First-principles data

According to TPSS, NiAs-type CoS (P63/mmc) has a cell volume per atom of 12.4 Å³ per atom. Experimentally, it has a volume of 12.66 Å³/atom (diffraction). According to r²SCAN+rVV10, HGaO2 (No. 36) has a cell volume per atom of 8.7 Å³ per atom. Experiment gives HGaO2 (Pnma) a volume of 8.22 Å³/atom (293 K, diffraction). According to vdW-DF, ordered Hf0.5Ti0.5Ir (No. 74) has a cell volume per atom of 16.9 Å³ per atom. According to ωB97X, Ca2SeF2 (No. 139) has a cell volume per atom of 17.9 Å³ per atom.